First-principles data

According to PBEsol, LuMn4Al8 (No. 139) has a ρ of 5.526 g cm⁻³, a mean nearest-neighbor separation of 2.550 angstrom, an a-axis lattice constant of 8.674 angstrom, a unit cell dimension c of 4.877 angstrom and a ⟨dNN⟩ (Lu site, 20-fold coordination) of 3.142 angstrom. At the PBE level, β-LiPb shows a mean atomic volume of 23 Å³ per atom. As measured, it has a volume of 21.84 Å³/atom (diffraction). According to SevenNet-l3i5 (machine-learned potential), ordered Hf0.25Zr0.75O2 (No. 65) has a ΔEf of -3.3 eV/atom. At the bond-order (force field) level, zinc telluride (No. 216) (+1% biaxial strain parallel to (001)) shows a mean atomic volume of 28 Å³ per atom. In the lab, unstrained ZnTe (F-43m) shows a volume of 28.22 Å³/atom (diffraction).